| crystal | space group | method | calculated energy band gap [eV] | experiment |
|---|---|---|---|---|
| V$_5$B$_{12}$ | P6/mmm | GGA-PBEsol | 0.00 | - |
| MgAs$_2$O$_6$ | C2/c | HSE | 5.19 | - |
| SnMg$_{16}$Te$_{18}$ | P3 | HSE | 1.80 | - |
| Hg$_{23}$Se$_3$ | P3m1 | r²SCAN+rVV10 | 0.00 | - |
| BeCd$_2$MgS$_4$ | Pc | HSE | 3.41 | - |
| Zn$_2$BaAs$_2$ | P-3m1 | G0W0 with spin-orbit coupling | 0.93 | Zn2BaAs2 (tetragonal ThCr2Si2-type (beta), I4/mmm): band gap 0.23 eV (ceramic, four-probe dc conductivity) |
| Ba10As2Se7 | P21/c | HSE | 1.51 | - |
| TiLuO$_3$ | R-3 | HSE | 2.54 | - |